With r²SCAN+D3(BJ), we obtain for Sn4TiS4Se6 (P3m1, No. 156) (biaxial ε_∥ = +1.5%, (0001) plane) a volume per atom of 24.6 Å³/atom. With MACE-MPA-0 (machine-learned potential), we obtain for KNaTl2I4 (P2/m, No. 10) a volume per atom of 43.0 Å³/atom. Calculations on Mg4Cd2Te5Se (P1, No. 1) with SevenNet-0 (machine-learned potential) yield a volume per atom of 33.7 Å³/atom. With MACE-MPA-0 (machine-learned potential), we obtain for BaCu4Sb2 (Cmmm, No. 65) a volume per atom of 21.9 Å³/atom. Calculations on YAgTe2 (P3m1, No. 156) with PET-OMAD-S (machine-learned potential) yield a volume per atom of 30.5 Å³/atom. Calculations on LaYMo2N6 (Pm, No. 6) with PBEsol yield a volume per atom of 15.8 Å³/atom. With PBEsol, we obtain for ZrPd2Zn (P63/mmc) a volume per atom of 16.6 Å³/atom. Calculations on Mg2Ge2P3As (C2, No. 5) with SevenNet-l3i5+D3(BJ) (machine-learned potential) yield a volume per atom of 22.4 Å³/atom. Calculations on SbRh3 (Pm-3m, No. 221) with PBEsol yield a volume per atom of 14.9 Å³/atom. With r²SCAN+D3(BJ), we obtain for Zr3S2Se4 (R3, No. 146) a volume per atom of 24.7 Å³/atom. Calculations on LiAgIn2Te4 (I-4, No. 82) with PET-OMAD-S (machine-learned potential) yield a volume per atom of 32.7 Å³/atom. With PBEsol, we obtain for CdGe2Sn3Se6 (C2/m, No. 12) a volume per atom of 24.1 Å³/atom. With PBEsol+D4, we obtain for CsNaPH (P3m1) (at 3 GPa) a volume per atom of 22.2 Å³/atom. Calculations on SrPtGeSi2 (Fmm2, No. 42) with MACE-MPA-0 (machine-learned potential) yield a volume per atom of 19.5 Å³/atom. Calculations on orthorhombic Ga2Se3 (Imm2) with MACE-MPA-0 (machine-learned potential) yield a volume per atom of 26.3 Å³/atom. Experiment gives Ga2Se3 (Cc) a volume of 24.56 Å³/atom (diffraction). With HISS, we obtain for Zr5TiSn2 (I4/mmm, No. 139) a volume per atom of 21.6 Å³/atom. Calculations on Y4Cu4O4SSe3 (P4mm) with PBEsol yield a volume per atom of 15.5 Å³/atom. With MACE-MPA-0+D3(BJ) (machine-learned potential), we obtain for In3Ga2P3As2 (Imm2) a volume per atom of 24.7 Å³/atom. With LDA, we obtain for CaMg2Ni2 (I4/mmm, No. 139) a volume per atom of 17.8 Å³/atom. Calculations on MgCd2SSe2 (P3m1) with r²SCAN yield a volume per atom of 21.3 Å³/atom. With EAM (force field), we obtain for Au3Cu (P63/mmc) a volume per atom of 15.7 Å³/atom. Experiment gives Au3Cu (Pm-3m) a volume of 15.76 Å³/atom (diffraction). With PET-OMAD-S (machine-learned potential), we obtain for YScIn2N4 (P4mm, No. 99) a volume per atom of 12.7 Å³/atom. Calculations on ZrAuGa (P63/mmc) with rSCAN yield a volume per atom of 18.2 Å³/atom. Calculations on WSSe (C2/m, No. 12) with GFN1-xTB (tight binding) yield a volume per atom of 17.0 Å³/atom.